[DFT (PBE)] InGaAl5As7 in Cm, monoclinic: a-axis length = 17.86 Å, lattice parameter b = 4.099 Å, c lattice constant = 10.04 Å, D_calc = 4.113 g cm⁻³, mean NN distance = 2.492 Å, conventional unit-cell parameter β = 112.0 deg
[DFT (PBEsol)] rock-salt InP: DOS near EF (about ±0.2 eV) = 0.525 states/eV per atom, mean carrier speed at the Fermi energy = 7.467 10⁵ m/s
[DFT (PBE)] B2 FeAl: volume per atom = 12 Å³ per atom; vs experiment: volume = 12.32 Å³/atom (diffraction)
[DFT (r2SCAN)] Pb2BiVO6 in P4/mmm, at 3 GPa (remark: not the ground state; doubtful): density of states at the Fermi energy = 0.076 states/eV per atom